First-principles data

| Compound | Space group | System | Theory | Remark | Result | measured |
|---|---|---|---|---|---|---|
| WIr3Co2 | - | (110) film, about 8 Å thick (on the ordered crystal's own axes) | DFT (PBEsol) | - | lattice parameter a 4.556 Å; unit cell dimension b 7.029 Å; mean nearest-neighbor separation 2.494 Å; geometric thickness (center to center of the outermost atoms) 6.550 Å | - |
| W2N3 | P63/mmc | - | r2SCAN+D3(BJ) | - | lattice parameter a 2.888 Å; c lattice constant 15.38 Å | a = 2.89, c = 15.286 Å |
| Sr2Ti2AsSbOF2 | I4mm | - | DFT (r2SCAN) | - | lattice parameter a 4.072 Å; c lattice constant 20.23 Å; mass per unit volume 5.163 g/cm^3; mean nearest-neighbor separation 2.393 Å; shortest interatomic distance 2.038 Å | - |
| PdAu₄Sn | P1̄ | - | DFT (r2SCAN) | - | lattice parameter a 4.185 Å; unit cell dimension b 5.239 Å; c lattice constant 5.688 Å; mass per unit volume 15.68 g/cm^3; mean nearest-neighbor separation 2.812 Å; average distance from Sn to its 12 nearest neighbors 2.945 Å | - |
| hexagonal Sb2Te | P-3m1 | Sn substituting for Sb (site 1 of 3), 1 in 24 | r2SCAN+D3(BJ) | - | lattice parameter a 4.288 Å; c lattice constant 17.89 Å; average bond length at the dopant site (3 nearest neighbors) 2.926 Å; lattice volume change on a per-atom basis -0.165 % | - |
| Rh₈Co | I4/mmm | - | DFT (PBEsol) | not the ground state | lattice parameter a 7.956 Å; c lattice constant 3.750 Å; mass per unit volume 12.34 g/cm^3; mean nearest-neighbor separation 2.629 Å; shortest interatomic distance 2.619 Å | - |
| Ba₂Mg₃In₄Al | P4̄m2 | - | DFT (r2SCAN) | - | lattice parameter a 4.801 Å; c lattice constant 12.45 Å | - |
| Pt₂CuZn | P4/mmm | - | DFT (r2SCAN) | - | lattice parameter a 3.966 Å; c lattice constant 3.509 Å | - |
| rhombohedral BiFeO₃ | - | substitutional P on the Fe site, 1 in 6 | DFT (r2SCAN) | - | lattice parameter a 5.596 Å; c lattice constant 13.68 Å; average bond length at the dopant site (6 nearest neighbors) 1.745 Å; lattice volume change on a per-atom basis -0.697 % | - |
| Ta₂W₅MoN₈ | P1 | substitutional Cl on the N site (site 8 of 8), 1 in 16 | DFT (r2SCAN) | - | lattice parameter a 2.919 Å; unit cell dimension b 6.546 Å; c lattice constant 9.778 Å; average bond length at the dopant site (6 nearest neighbors) 2.432 Å; lattice volume change on a per-atom basis 4.848 % | - |
| Mn₆Cu₅AuGa₆ | P6̄2m | middle pair | DFT (PBEsol) | - | lattice parameter a 7.176 Å; c lattice constant 10.59 Å; closest separation of the Au atom pair 4.143 Å | - |
| Ga2TeSe | P63mc | - | HSE06+D3 | - | lattice parameter a 3.922 Å; c lattice constant 16.77 Å; mass per unit volume 5.144 g/cm^3; mean nearest-neighbor separation 2.506 Å; average interlayer distance d 8.384 Å | - |
| breyite (CaSiO3) | P-1 | In substituting for Ca (site 3 of 3), 1 in 6 | DFT (r2SCAN) | - | lattice parameter a 6.688 Å; unit cell dimension b 6.708 Å; c lattice constant 9.341 Å; average bond length at the dopant site (6 nearest neighbors) 2.466 Å; lattice volume change on a per-atom basis 1.210 % | - |
| Si₂Se | - | substitutional Bi on the Se site in a sheet, 1 in 16 | hybrid DFT (HSE06) | - | lattice parameter a 3.624 Å; unit cell dimension b 3.912 Å; geometric thickness (center to center of the outermost atoms) 7.449 Å; average bond length at the dopant site (2 nearest neighbors) 2.651 Å; areal strain based on area per atom 0.418 % | - |
| In4P3As | I212121 | - | DFT (r2SCAN) | - | lattice parameter a 5.960 Å; unit cell dimension b 5.961 Å; c lattice constant 23.79 Å | - |
| AlNbCN | P3m1 | - | DFT (r2SCAN) | - | lattice parameter a 3.470 Å; c lattice constant 13.99 Å | - |
| Nb₄SiC₂P | P6̄m2 | substitutional Ge on the Si site, 1 in 4 | DFT (r2SCAN) | - | lattice parameter a 3.284 Å; c lattice constant 11.85 Å; average bond length at the dopant site (6 nearest neighbors) 2.673 Å; lattice volume change on a per-atom basis 0.362 % | - |
| Zr₃MoSi₂ | Pmc2₁ | - | DFT (PBEsol) | - | lattice parameter a 3.468 Å; unit cell dimension b 8.998 Å; c lattice constant 6.906 Å | - |
| EuNiSi₂ | Cmcm | - | DFT (PBEsol) | not the ground state | lattice parameter a 4.081 Å; unit cell dimension b 16.30 Å; c lattice constant 3.994 Å | - |
| Fe3Al2Si3 | P-1 | Mo substituting for Al (13-fold site), 1 in 8 | DFT (r2SCAN) | doubtful | lattice parameter a 4.624 Å; unit cell dimension b 6.261 Å; c lattice constant 7.378 Å; lattice volume change on a per-atom basis 1.390 % | - |
| GaAl₂BAs₄ | Pmm2 | substitutional Si on the Ga site, 1 in 4 | DFT (r2SCAN) | - | lattice parameter a 3.835 Å; unit cell dimension b 7.756 Å; c lattice constant 5.474 Å; average bond length at the dopant site (4 nearest neighbors) 2.418 Å; lattice volume change on a per-atom basis -0.171 % | - |
| La2Ni2Sn | P4/mbm | - | DFT (r2SCAN) | - | lattice parameter a 7.587 Å; c lattice constant 3.896 Å; mass per unit volume 7.610 g/cm^3; mean nearest-neighbor separation 2.784 Å; average distance from La to its 6 nearest neighbors 2.985 Å | - |
| Ni₃CuAl₆ | P3m1 | substitutional Ga on the Al site (site 1 of 6), 4.17% Ga | DFT (r2SCAN) | - | lattice parameter a 4.030 Å; c lattice constant 9.775 Å; average bond length at the dopant site (6 nearest neighbors) 2.443 Å; lattice volume change on a per-atom basis 0.050 % | - |
| In8N3As5 | I-4m2 | - | DFT (r2SCAN) | - | lattice parameter a 8.058 Å; c lattice constant 11.35 Å | - |
| HgZn₅S₃Se₃ | Pm | - | DFT (r2SCAN) | - | lattice parameter a 6.896 Å; unit cell dimension b 3.962 Å; c lattice constant 9.704 Å | - |
| Ti3Sb | I4/mmm | - | DFT (r2SCAN) | - | lattice parameter a 4.064 Å; c lattice constant 8.650 Å | - |
| MgZn₂Te₃ | P2₁ | - | DFT (r2SCAN) | - | lattice parameter a 6.252 Å; unit cell dimension b 6.232 Å; c lattice constant 9.833 Å | - |
| MgTi₂C | R3̄m | - | DFT (r2SCAN) | - | lattice parameter a 3.088 Å; c lattice constant 22.30 Å | - |
| TaRuFeAl | F4̄3m | - | DFT (r2SCAN) | - | lattice parameter a 6.023 Å | - |
| Y₂TaNbO₈ | P1 | - | DFT (r2SCAN) | - | lattice parameter a 3.971 Å; unit cell dimension b 7.029 Å; c lattice constant 7.130 Å | - |
| PbS₂ | Pa3̄ | substitutional In on the Pb site, 1 in 16 | DFT (r2SCAN) | - | lattice parameter a 6.899 Å; average bond length at the dopant site (6 nearest neighbors) 2.786 Å; lattice volume change on a per-atom basis -1.246 % | - |
| ErFe₂B₂ | I4/mmm | - | DFT (PBEsol) | - | lattice parameter a 3.552 Å; c lattice constant 9.236 Å; mass per unit volume 8.568 g/cm^3; mean nearest-neighbor separation 2.165 Å; shortest interatomic distance 1.985 Å | a = 3.515, c = 9.387 Å (ThCr2Si2 type, 298 K) |